Calculated properties

wurtzite CuH by HSE => calculated Eg (direct) 2.43 eV
cubic BaGePt (P213, no. 198) by r2SCAN+rVV10 => magnetic moment 0.0 μB per atom
cubic Pd2ScTl (Fm-3m, no. 225) by r2SCAN+rVV10 => magnetic moment 0.0 μB per atom
(001)-oriented orthorhombic BaO3Si surface by r2SCAN+rVV10 => γ_surf 0.6 J/m2
ScAg2In (Fm-3m) by r2SCAN+rVV10 => mean atomic volume 19 Å^3/atom; vs lab value: volume 18.97 Å³/atom (diffraction)
NdNiGe3 (I4mm), interstitial H by r²SCAN (remark: 4f moments left out) => interstitial hydrogen binding energy -0.92 eV, relaxation volume of one H interstitial 5.0 Å^3, net spin moment change of the simulation cell after inserting one hydrogen atom 0.00 μ_B
trigonal BiO7PbTc (P-3, no. 147) by r2SCAN+rVV10 => formation enthalpy -1.3 eV atom⁻¹
cubic Na2S by HSE => calculated Eg (direct) 3.53 eV
lithium-doped ZnTe with a dopant concentration of 10^16.3 cm⁻³, annealed at 450 °C after growth at 1000 °C, an anion share of 0.7 and a hydrogen partial pressure of 10^0 bar by HSE (33% exact exchange) defect energies in mass action => common logarithm of the number of holes per cubic centimeter 17.61, log10 of the compensating charge density in e/cm³ 13.74
rhombohedral O3SrTi (R3c, no. 161) by r²SCAN => formation enthalpy -3.5 eV atom⁻¹; vs lab value: O3SrTi (Pm-3m): formation enthalpy -1680.7 kJ/mol (298 K)
orthorhombic ILaO4Pb3 (Cmcm, no. 63) by HSE06+D3 => calculated band-gap energy 3.1 eV
alpha-Ti by r²SCAN => formation enthalpy 0.0 eV atom⁻¹
rhombohedral CuNaNb2S4 (R-3m, no. 166) by r²SCAN => mean atomic volume 18 Å^3/atom
LuBi2O4Cl (P4/mmm) by HSE => calculated band-gap energy 2.5 eV
orthorhombic BaN2O2Si2 (Cmc21, no. 36) by r²SCAN => magnetic moment 0.0 μB per atom
H in W (8 ppm vacancies, 500°C) by GGA-PBE => migration energy Em 0.159 eV, E_bind (trap) 1.29 eV
MoSi2-type PdTi2 (I4/mmm, no. 139) by r2SCAN+rVV10 => formation enthalpy -0.5 eV atom⁻¹
HfO2: polar orthorhombic HfO2 with 1 La and 2 O added, and 1 Hf removed, in charge state −1, structure c88095 by PBEsol => energy difference ΔE with respect to the starting configuration -0.44 eV
tetragonal F4LiO2Re (P-421m, no. 113) by HSE06+D3 => formation enthalpy -2.2 eV atom⁻¹
tetragonal As2LaRh2 (P4/nmm, no. 129) by r2SCAN+rVV10 => mean atomic volume 18 Å^3/atom
Si: silicon with 3 N added, in charge state −1, structure 50fcde by PBEsol => energy difference ΔE with respect to the starting configuration 0.28 eV
trigonal CN2O2Y2 (P-3m1, no. 164) by r²SCAN => theoretical density 4.26 g cm⁻³, energy above the convex hull of competing phases -66 meV per atom, cohesive energy of the solid 6.84 eV atom⁻¹
ReOsSi3 (P-4c2), (102) surface, another cut by r²SCAN => γ_surf 1.6 J/m2
tetragonal AsBiO4 (I41/amd, no. 141) by r2SCAN+D4 => theoretical density 6.82 g cm⁻³; vs lab value: AsBiO4 (monoclinic, P21/c): density 7.14 g/cm³ (298 K)